DFT results

According to PBEsol, SiGe (No. 8) has a volume of 21.4 Å³ per atom.
At the SevenNet-l3i5 (machine-learned potential) level, NbWSi4 (No. 12) shows a volume of 14.3 Å³ per atom.
According to PBEsol, TiGeO4 (No. 30) has a volume of 9.7 Å³ per atom.
As measured, Li2GeO3 (Cmc21) has a volume of 10.66 Å³/atom (diffraction). According to PBEsol, Li2GeO3 (No. 36) has a volume of 10.6 Å³ per atom.
According to MACE-MPA-0+D3(BJ) (machine-learned potential), Mg3CdO4 (No. 215) has a volume of 12.9 Å³ per atom.
At the PBEsol level, CoAg (No. 187) shows a volume of 13.8 Å³ per atom.
According to SevenNet-0 (machine-learned potential), MgCd3S4 (No. 11) has a volume of 20.1 Å³ per atom.
According to MACE-MPA-0 (machine-learned potential), WTiO4 (I-4m2) (remark: doubtful: it relaxed to a cell whose proportions differ from the given one's by over 8%) has a volume of 12.7 Å³ per atom.
At the PBEsol level, Cd4ZnS3Se2 (No. 8) shows a volume of 24.8 Å³ per atom.
At the WC level, B3 AlP shows a volume of 20.5 Å³ per atom.
According to PBE+D3(BJ), Sn5S7Se3 (No. 8) has a volume of 23.5 Å³ per atom.
At the rev-vdW-DF2 level, PbSnO2 (Imma) shows a volume of 19.3 Å³ per atom.
At the MACE-MPA-0 (machine-learned potential) level, AlB5O (No. 12) shows a volume of 8.6 Å³ per atom.
According to LDA, TiGe2O6 (No. 5) has a volume of 14.0 Å³ per atom.
At the PET-OMat-S (machine-learned potential) level, Ta2WNbMo2C3N3 (No. 8) shows a volume of 10.6 Å³ per atom.
At the PBE level, YSc2N3 (No. 63) shows a volume of 14.8 Å³ per atom.